First-principles data

[HSE] Cu4Si (#87), [001] axis strained uniaxially by +1.5%: lowest ω_opt(Γ) (< 0 if imaginary) = 117.9 1/cm
[r²SCAN] ThNBr (thorium nitride bromide) (#129), (001) in-plane biaxial strain of -1.5%, no out-of-plane cell relaxation: average nearest-neighbour interatomic distance = 2.654 Å, shortest bond length from N to its first coordination sphere = 2.326 Å, maximum first-shell bond length around nitrogen = 2.326 Å
[GGA-PBEsol] WC-type zirconium monotelluride, ε_biax = +1.6% in the (10-10) plane (remark: without LO-TO splitting): highest phonon wavenumber at q = 0 (without LO–TO splitting) = 201 1/cm
[r²SCAN] KLi2As (#160), at the lattice parameters of KLi2P: calculated direct band gap = 0.609 eV
[HSE] TiNb2Al9 (#69): electronic density of states near the Fermi level (within about 0.4 eV) = 0.225 states/eV per atom
[PET-OMAD-S+D3(BJ) (machine-learned potential)] Cs2SrZn2Se4 (#12): modulus of rigidity (Hill average) = 21.40 GPa, polycrystalline Young's modulus (Hill) = 51.95 GPa, Poisson's ratio (Voigt–Reuss–Hill average) = 0.214, longitudinal sound velocity vl (polycrystalline) = 3.353 km s⁻¹, shear sound speed (polycrystalline) = 2.022 km s⁻¹, Debye temperature (elastic) = 218.7 K
[GGA-PBEsol] BaAlInSe2Te2 (#40): compression modulus = 24 GPa
[r²SCAN] In3PAs2 (#36): mean atomic volume = 28 Å³ per atom
[rVV10] 1T-HfTe2 (P-3m1), at 1.5 GPa: lowest ω_opt(Γ) (< 0 if imaginary) = 91.45 1/cm
[r²SCAN] Cu3AsS4 (#31), (100) in-plane biaxial strain of +1%, no out-of-plane cell relaxation (remark: doubtful: the gap is so narrow that the bands may be crossed or inverted): calculated bandgap energy = 0.1 eV; vs experimental value: unstrained Cu3AsS4 (Pmn21): band gap = 1.24 eV
[GGA-PBEsol] CsRbLi2Zn2O4 (#21), [001] axis strained uniaxially by +2%: lowest ω_opt(Γ) (< 0 if imaginary) = 41.46 1/cm, mean clamped-ion dielectric constant = 3.783, direction-averaged n(0) = 1.945
[MS0] Cs2Mg2SnTe4 (C2/m) (remark: doubtful): effective mass of electrons = 0.44 mₑ
[GGA-PBEsol] Zr7TiN4 (Imm2): mean atomic volume = 15 Å³ per atom
[GGA-PBEsol] LiSbTe2 (#166): hole effective mass (harmonic mean over directions) = 0.414 mₑ
[GGA-PBEsol] ordered CdSe0.2Te0.8 (#44) (remark: without LO-TO splitting): highest phonon wavenumber at q = 0 (without LO–TO splitting) = 179 1/cm
[AK13] CsRbLi2I4 (#44): mean clamped-ion dielectric constant = 2.572, direction-averaged n(0) = 1.604
[r2SCAN+SOC] Mg4ZnCd3Ga4 (#215): E_form = 0.0 eV atom⁻¹
[SCAN0] rhombohedral BTO, P = 15 GPa: calculated bandgap energy = 4.5 eV; vs experimental value: BaTiO3 (P4mm): band gap = 3.2 eV (undoped)
[DD-RSH-CAM] Rb2Sc2F4Br3Cl (#107), (001) in-plane biaxial strain of -4.5%, no out-of-plane cell relaxation: calculated direct band gap = 7.820 eV
[GGA-PBEsol] Na2CdCl4 (#65): E_form = -1.6 eV atom⁻¹
[GGA-PBEsol] hexagonal-diamond Ge (P63/mmc), +1.6% biaxial strain in the (0001) plane: calculated bandgap energy = 0.0 eV
[GGA-PBEsol] ZrSn2O6 (#162): direction-averaged n(0) = 2.191, birefringence Δn (ne − no) = -0.055
[GGA-PBEsol] InGaPAs (#17): mean atomic volume = 24 Å³ per atom
[mBEEF] ZrTiMoN3 (#149): electronic density of states near the Fermi level (within about 0.4 eV) = 0.412 states/eV per atom